Calculated properties

[GGA-PBE] ZnSnSb2 (space group I-42d), (110) surface, 9.0 Å film: VBM depth below vacuum = 4.53 eV
[revPBE] γ-CuBr, (110)-oriented surface, 12.1 Å thick layer: VBM depth below vacuum = 4.60 eV
[r²SCAN] monoclinic HfO2 (space group P21/c), (001)-oriented surface, 10.3 Å thick layer: VBM depth below vacuum = 7.41 eV
[DFT-LDA] MoO3-II, freestanding sheet, number of layers: 2: VBM depth below vacuum = 8.39 eV [observed: MoO3 (Pnma): ionisation energy 9.5 eV]
[GGA-PBE] InAlAsSb (space group R3m), (11-20)-oriented surface, 8.8 Å thick layer: VBM depth below vacuum = 4.93 eV
[PBE+D3(BJ)] BiSbSe2Te (space group R3m), sheet, 2 layers (remark: doubtful): VBM depth below vacuum = 4.66 eV
[PBE+D3(BJ)] hexagonal LiI, (10-10)-oriented surface, 7.9 Å thick layer: VBM depth below vacuum = 6.56 eV [observed: LiI (Fm-3m): ionisation energy 7.3 eV (photoemission threshold)]
[GGA-PBE] In3GaN4 (space group Cm), (010)-oriented surface, 8.7 Å thick layer: VBM depth below vacuum = 5.36 eV
[DFT-LDA] Al5P4As (space group I-4), (100)-oriented surface, 4.4 Å thick layer: VBM depth below vacuum = 5.42 eV
[PBE0@PBE] orthorhombic GeS (space group Pnma), sheet, 3 layers: VBM depth below vacuum = 5.57 eV [observed: GeS (orthorhombic (GeS-type, Pnma)): ionisation energy 5.7 eV (photoemission)]
[r²SCAN] Cd3SeS2 (space group Imm2), (100)-oriented surface, 4.2 Å thick layer: VBM depth below vacuum = 6.14 eV
[MS2] B1 RbCl, (001)-oriented surface, 13.4 Å thick layer: VBM depth below vacuum = 6.20 eV
[GGA-PBEsol] zinc-blende CdSe (space group F-43m), (110)-oriented surface, 12.9 Å thick layer: VBM depth below vacuum = 5.68 eV [observed: CdSe (wurtzite, P63mc): ionisation energy 6.62 eV ((110) face, photothreshold)]
[r²SCAN] chalcopyrite CuInS2 (space group I-42d), (110) surface, 5.9 Å film: VBM depth below vacuum = 5.35 eV [observed: CuInS2 (I-42d): ionisation energy 5.05 eV]
[vdW-DF-C09] AlB3N3P (space group Cm), (010)-oriented surface, 5.6 Å thick layer: VBM depth below vacuum = 5.38 eV
[GGA-PBEsol] In6As3SbP2 (space group P31m), (10-10) surface, 6.4 Å film: VBM depth below vacuum = 5.21 eV